| compound | symmetry | system | experiment | functional | remark | result |
|---|---|---|---|---|---|---|
| Al1 B2 Ir5 Mg2 | P4/mbm | - | - | r²SCAN | - | heat of formation -0.67 eV atom⁻¹ |
| Ru2 Zr1(11-20) slab | P6<sub>3</sub>/mmc | - | - | r²SCAN | - | work function φ 4.24 eV |
| ordered ZnSe<sub>0.5</sub>S<sub>0.5</sub> | I-42d | - | - | r²SCAN | - | calculated band-gap energy 2.23 eV |
| Ag2 Cu1 S4 Sb1 | I-42m | - | - | r²SCAN | - | calculated band-gap energy 0.00 eV |
| ordered Hg<sub>0.8</sub>Cd<sub>0.2</sub>Se(312) slab | I-4 | - | - | r²SCAN | - | E<sub>surf</sub> 0.23 J/m2 |
| Al1 Li1 Se2 | I-42d | - | Al1 Li1 Se2 (Pna21): band gap = 3.6 eV (powder, optical band gap) | r²SCAN | - | calculated band-gap energy 3.54 eV |
| Pr5UN6 | C2/m | - | - | r²SCAN+rVV10 | - | heat of formation -1.65 eV atom⁻¹ |
| Pd1 Se6 Ta2 | C2/m | - | - | r²SCAN+rVV10 | - | heat of formation -0.79 eV atom⁻¹ |
| InRuO4 | P2/c | temperature: 1600 | - | PET-OMat, by classical dynamics at 300 K | - | linear thermal expansion coefficient at 300 K from molecular dynamics with a universal interatomic potential 8.8 ppm/°C |
| Ag1 In1 S5 Zn3 | P1 | - | - | HSE06 with spin-orbit coupling where it matters, at 300 K | - | hole density-of-states effective mass (HSE06) 1.36 m0 |
| As2 Cd3 | Ia-3 | - | As2 Cd3 (tetragonal, I41/acd): formation enthalpy = -9.1 kcal/mol (298 K) | r²SCAN+rVV10 | - | heat of formation -0.14 eV atom⁻¹ |
| Cr1 Er1 O3 | Pnma | - | band gap = 3.28 eV (powder, UV-Vis diffuse reflectance) | HSE06 | 4f levels left out | calculated min. direct gap 4.52 eV |
| In15IrSe16S8 | Cm | - | - | r²SCAN+rVV10 | - | magnetic moment per atom 0.00 μB/atom |
| Ge1 Ni1 Sr1 | Pnma | - | - | r²SCAN | - | shear modulus 28 GPa; Young's modulus 72 GPa |
| La2 O9 Si3 | P6<sub>3</sub>/m | - | - | HSE06 | - | calculated min. direct gap 6.45 eV; calculated band gap with SOC 6.27 eV; density 4.06 g cm⁻³; decomposition energy ΔE<sub>d</sub> (compound minus competing phases) 34 meV per atom |
| Au1 Gd1(010) slab | Cmcm | - | - | r²SCAN | on (010), with the saddle 0.77 eV below the gas | DFT-r2SCAN reaction barrier for H<sub>2</sub>O dissociation starting from the free molecule and clean surface 0.00 eV |
| Hf7 O56 P16 Ta1 | P1 | - | - | HSE06 | - | calculated band-gap energy 1.93 eV |
| C1 Ge2 Mo2 Th1 | P4/mbm | - | - | r²SCAN+rVV10 | - | density 9.69 g cm⁻³; decomposition energy ΔE<sub>d</sub> (compound minus competing phases) -45 meV per atom; atomisation energy per atom 6.17 eV atom⁻¹; DOS at the Fermi level 0.38 per eV per atom |
| Pd1 Se1 | P4<sub>2</sub>/mbc | Cu interstitial defect (Cu<sub>i</sub>) | - | a hydrogen-like model (on r²SCAN's band mass) | a hydrogen-like estimate | donor CTL below the CB minimum 0.01 eV; depth of the deepest CTL from the closest band edge 0.01 eV |
| 2H-SiC | P6<sub>3</sub>mc | Pd substituting for Si (Pd<sub>Si</sub>) | - | r²SCAN, against HSE06's band edges | - | donor CTL below the CB minimum 2.12 eV; acceptor charge transition level referenced to the VBM 1.71 eV; depth of the deepest CTL from the closest band edge 1.45 eV |
| Al2 Fe1 Ni5 | Cmmm | - | - | r²SCAN | - | volume 11.2 Å3/atom |
| Sc6FeSb2 | P-62m | - | - | r²SCAN | - | lowest E<sub>f</sub> (antisite pair) 1.40 eV |
| Rb2W(O2)4 | P21/c | - | - | r²SCAN+rVV10 | - | minimum splitting between the top two valence bands near the VBM 0.00 eV; m<sub>h</sub>* along the lightest direction 17.93 m0; maximum eigenvalue of the hole effective-mass tensor 25.55 m0; energy separation between the VBM and the opposite-spin valence band edge 0.00 eV; energy separation to the next band at the valence band maximum 0.11 eV |
| C1 Zr3 | R-3m | - | - | r²SCAN | - | elongation of the crystal's equilibrium form 1; flatness of the minimum-surface-energy crystal shape 1.111; fraction of the Wulff shape covered by the predominant {hkl} family 32 %; average surface energy of the equilibrium crystal shape 1.75 J/m2; E<sub>f</sub> of a 5 nm nanoparticle -0.207 eV atom⁻¹; Wulff crystal sphericity 0.93 |
| Ca2MnTaO6 | P21/m | - | - | r²SCAN | - | B<sub>0</sub> 160 GPa |
| B1 Ir1 Pd1 | Fdd2 | - | - | r²SCAN | - | heat of formation -0.31 eV atom⁻¹ |
| NiAs-type NiTe | - | - | - | r²SCAN+rVV10 | with most of the surface rearranged | elongation of the crystal's equilibrium form 1.18; flatness of the minimum-surface-energy crystal shape 1; fraction of the Wulff shape covered by the predominant {hkl} family 99 %; average surface energy of the equilibrium crystal shape 0.47 J/m2; E<sub>f</sub> of a 5 nm nanoparticle -0.102 eV atom⁻¹; Wulff crystal sphericity 0.89 |
| Fe1 Ga2 Mn1 | Pmmm | - | - | r²SCAN | - | average surface energy of the equilibrium crystal shape 1.23 J/m2; flatness of the minimum-surface-energy crystal shape 1; elongation of the crystal's equilibrium form 1.08; Wulff crystal sphericity 0.89; E<sub>f</sub> of a 5 nm nanoparticle -0.030 eV atom⁻¹ |
| Bi5 Hg2 In1(010) slab | Cm | - | - | r²SCAN+rVV10 | - | work function φ 4.12 eV |
| Ga1 Hf2 In4(100) slab | P4/mbm | - | - | r²SCAN | - | E<sub>surf</sub> 1.28 J/m2 |
| Fe6RhAl | P4/mmm | - | - | r²SCAN | 43% if the elements aren't told apart | fraction of the Wulff shape covered by the predominant {hkl} family 26 % |
| In1 Mg1 Pt1(111) slab | F-43m | - | - | RPBE | - | OH adsorption energy using the revised PBE functional of Hammer, Hansen and Nørskov -0.45 eV |